Simulation summary

crystal & space group & theory & rigidity modulus [GPa] & elastic modulus [GPa] & Poisson ratio (ν) & D$_{calc}$ [g cm⁻³] & modulus of hydrostatic compression [GPa] & universal elastic anisotropy index & observed \\
\hline
rhombohedral K$_{8}$Na$_{3}$Tl$_{13}$ & R-3m, #166 & r2SCAN meta-GGA & 10.1 & 25.1 & 0.25 & 6.04 & 16.5 & 0.15 & - \\
A15 Nb$_{3}$Bi & - & r2SCAN meta-GGA & 69.9 & 184 & 0.32 & 10.6 & 168 & 0.50 & - \\
RuZn2Si & P63/mmc & r2SCAN meta-GGA & 58.8 & 156 & 0.32 & 7.39 & 144 & 0.54 & - \\
C9H6CoN8O2 & C2 & r2SCAN+rVV10 & 12.0 & 31.9 & 0.32 & 1.94 & 22.6 & 3.2 & - \\
BiS2 & C2/m & r2SCAN+rVV10 & 12.1 & 31.3 & 0.30 & 5.68 & 23.5 & 2.1 & BiS2 (monoclinic high-pressure phase, C2/m): bulk modulus = 35.5 GPa (powder XRD in diamond anvil cell) \\
SrCa2AuN & P4/mmm & r2SCAN meta-GGA & 29.5 & 74.7 & 0.27 & 5.25 & 53.6 & 0.41 & - \\
hexagonal MnZn$_{3}$ & P6$_{3}$/mmc, #194 & r2SCAN meta-GGA & 46.0 & 119 & 0.29 & 7.46 & 93.4 & 0.20 & - \\
monoclinic Ir$_{3}$Ge$_{4}$ & C2/m, #12 & r2SCAN meta-GGA & 52.3 & 140 & 0.34 & 11.7 & 145 & 1.9 & - \\
monoclinic CoNb$_{2}$(P$_{2}$O$_{7}$)$_{3}$ & P2$_{1}$/c, #14 & r2SCAN+U & 44.8 & 96.5 & 0.08 & 3.19 & 33.7 & 0.85 & - \\
tetragonal Rb$_{2}$PdSe$_{16}$ & P-4b2, #117 & r2SCAN+rVV10 & 8.1 & 21.4 & 0.33 & 4.63 & 20.4 & 0.39 & - \\
MgZr4Pd & P4/mmm & r2SCAN meta-GGA & 30.6 & 81.8 & 0.33 & 6.36 & 72.7 & 8.5 & - \\
monoclinic ScTaNb$_{2}$C$_{4}$ & P2/m, #10 & r2SCAN meta-GGA & 209 & 504 & 0.20 & 8.37 & 283 & 0.09 & - \\
orthorhombic VCrB$_{3}$ & Cmcm, #63 & r2SCAN meta-GGA & 225 & 523 & 0.16 & 5.48 & 257 & 0.11 & - \\
monoclinic Ni(NH$_{3}$)$_{2}$Cl$_{2}$ & C2/m, #12 & r2SCAN+U+rVV10 & 13.8 & 35.4 & 0.28 & 2.39 & 26.2 & 1.2 & - \\
Sr2Ni3IrAs4 & P-4m2 & r2SCAN meta-GGA & 51.1 & 132 & 0.29 & 7.98 & 105 & 0.23 & - \\
LaAlSi2 & P-3m1 & r2SCAN meta-GGA & 41.1 & 105 & 0.28 & 4.24 & 78.8 & 0.71 & - \\
rhombohedral Sc$_{2}$MoAl$_{3}$ & R-3m, #166 & r2SCAN meta-GGA & 76.6 & 188 & 0.22 & 4.08 & 112 & 0.19 & - \\
hexagonal SrAuAs & P-6m2, #187 & r2SCAN+rVV10 & 36.9 & 93.4 & 0.26 & 8.16 & 61.8 & 0.43 & - \\
rhombohedral Ce$_{2}$Co$_{15}$Al$_{2}$ & R-3m, #166 & r2SCAN meta-GGA & 51.6 & 139 & 0.35 & 8.19 & 153 & 0.91 & - \\
orthorhombic TbAl$_{4}$ & Imma, #74 & r2SCAN meta-GGA & 59.3 & 144 & 0.21 & 4.70 & 82.1 & 0.13 & TbAl4 (phase not stated): density = 4.661 g/cm³ (X-ray density) \\
rhombohedral ScTaP$_{2}$ & R3m, #160 & r2SCAN meta-GGA & 92.2 & 229 & 0.24 & 6.98 & 146 & 0.38 & - \\
orthorhombic Ca$_{2}$Rh$_{2}$Zn & Immm, #71 & r2SCAN meta-GGA & 30.4 & 81.2 & 0.33 & 5.82 & 79.2 & 0.84 & - \\
monoclinic Y$_{2}$MgZn$_{4}$ & C2/m, #12 & r2SCAN meta-GGA & 39.1 & 98.6 & 0.26 & 5.53 & 68.3 & 0.60 & - \\
Cu6Zn5Ge & P2/m & r2SCAN meta-GGA & 31.3 & 86.8 & 0.39 & 8.54 & 129 & 8.2 & - \\
CaLaPd2As2 & P-3m1 & r2SCAN meta-GGA & 36.7 & 96.3 & 0.31 & 6.85 & 79.7 & 0.66 & - \\
tetragonal SrCu$_{2}$F$_{8}$ & I-4, #82 & r2SCAN meta-GGA & 9.8 & 26.8 & 0.38 & 4.27 & 35.3 & 0.48 & - \\
triclinic S$_{4}$I$_{2}$O$_{15}$ & P1, #1 & r2SCAN+rVV10 & 12.4 & 31.7 & 0.28 & 3.48 & 21.6 & 1.4 & - \\
BaAu6Al & R-3m & r2SCAN meta-GGA & 17.6 & 49.4 & 0.41 & 12.4 & 86.4 & 3.0 & - \\
Ho2Cu2O5 & Pna21 & r2SCAN meta-GGA & 55.1 & 146 & 0.32 & 7.69 & 135 & 0.38 & - \\
trigonal CaTiSeO$_{6}$ & P-31c, #163 & r2SCAN meta-GGA & 57.6 & 149 & 0.29 & 4.05 & 108 & 1.1 & - \\
monoclinic Ba$_{2}$(C$_{2}$O$_{4}$)$_{2}$·7H$_{2}$O & C2/c, #15 & r2SCAN+rVV10 & 13.2 & 35.7 & 0.36 & 2.81 & 37.8 & 0.88 & - \\
tetragonal Ta$_{4}$WRu & P4/mmm, #123 & r2SCAN meta-GGA & 92.2 & 246 & 0.33 & 16.6 & 245 & 0.02 & - \\